crystal & symmetry & case & method & remark & result & measured \\
\hline
Pr8Mn7O24 & P-1 & - & r2SCAN+U & 4f moments left out & net moment 0.6 μB per atom & - \\
Cs3MoF6 & P21/c & - & PBE & - & volume 23 Å³ per atom & - \\
ErMgNi4 & F-43m & - & PBE & - & volume 14 Å³ per atom & - \\
TiOsP & P-62m & - & r²SCAN & - & density 10.77 g/cm³; energy above competing phases 19 meV/atom; cohesive energy 6.31 eV/atom; states at Fermi level 0.80 per eV per atom & - \\
AgAlTe2 & I-42d & - & r2SCAN+rVV10 & - & density 5.35 g/cm³; energy above competing phases -32 meV/atom; cohesive energy 3.38 eV/atom & - \\
LaOs2As2 & I4/mmm & - & r²SCAN & - & volume 19 Å³ per atom & - \\
LiYAu2As2 & P-3m1 & without spin polarization & r²SCAN & - & bulk modulus 58 GPa & - \\
Ga6P7H3 & P1 & - & HSE06 & - & theoretical band gap 1.5 eV & - \\
W3AsTe5 & C2/m & - & r2SCAN+rVV10 & - & density 9.31 g/cm³; energy above competing phases 60 meV/atom; cohesive energy 4.58 eV/atom; states at Fermi level 0.40 per eV per atom & - \\
LiHo(CN2)2 & C2/m & - & r2SCAN+rVV10 & - & density 4.23 g/cm³; energy above competing phases 23 meV/atom & - \\
CuFeS2 & R3m & - & r²SCAN & - & volume 18 Å³ per atom & CuFeS2 (I-42d): volume = 18.22 Å³/atom (diffraction) \\
Al3SbTe3 & Cm & - & r2SCAN+rVV10 & - & theoretical band gap 0.8 eV & - \\
MnAs2O4 & P21 & double counting: following, kelvin: 600 & PBEsol+DMFT at 600 K, paramagnetic & - & paramagnet's largest lasting local moment along one axis by DMFT 4.8 μB; largest instantaneous local moment along one axis by DMFT 4.86 μB & - \\
MgTa3H5 & Cm & compare: mixture & RPBE & - & band gap in RPBE 0.00 eV & - \\
La2Bi4O6Te3 & C2/m & - & r2SCAN+rVV10 & - & net moment 0.0 μB per atom & - \\
YFe3Ni2 & P6/mmm & - & PBE & - & energy of formation -0.1 eV per atom & - \\
Rb2KInF6 & I4/m & - & HSE06 & - & theoretical least direct gap 7.81 eV & - \\
K2Ac3Te4 & P-3m1 & - & r²SCAN & - & density 5.28 g/cm³; energy above competing phases 25 meV/atom; cohesive energy 3.93 eV/atom; states at Fermi level 0.45 per eV per atom & - \\
AlHTe & P3m1 & - & HSE06 & - & energy of formation -0.3 eV per atom & - \\
Rh3Te4 & C2/m & - & optB86b-vdW & - & density 8.82 g/cm³; states at Fermi level 0.546 per eV per atom & - \\
Cs2AgF5 & C2/m & - & HSE06 & - & theoretical least direct gap 2.78 eV & - \\
Ag2PtCl6 & P-31m & - & HSE06 & - & theoretical band gap 1.9 eV & - \\
KZnAs & P63/mmc & - & r2SCAN+rVV10 & - & net moment 0.0 μB per atom & - \\
CuAu2O4 & P4/m & - & r²SCAN & - & volume 15 Å³ per atom & - \\
Rb2SiTeO6 & P-31c & - & r2SCAN+rVV10 & - & density 4.84 g/cm³; energy above competing phases 93 meV/atom; cohesive energy 4.55 eV/atom & - \\
Ag2Te2S5 & P1 & no spin & PBE & - & volume 29 Å³ per atom & - \\
O3-NaCrO2 & R-3m & - & r2SCAN+U & - & largest atomic moment 2.45 μB; magnetisation 0.00 T; lead of parallel spins over the best other order -19 meV per magnetic atom & - \\
Mn6Fe3Sb8 & C2 & - & r²SCAN & - & energy of formation -0.1 eV per atom & - \\
CaHgF4 & I41/amd & - & r2SCAN+rVV10 & - & shear modulus 31 GPa; Young's modulus 85 GPa & - \\
YPt2Pb & P63/mmc & - & r²SCAN & - & energy of formation -0.9 eV per atom & - \\
Ba2InO2N & Cmc21 & - & r²SCAN & - & energy of formation -1.8 eV per atom & - \\
Ba2MnOF5 & Cmmm & - & r2SCAN+U & - & energy of formation -3.4 eV per atom & - \\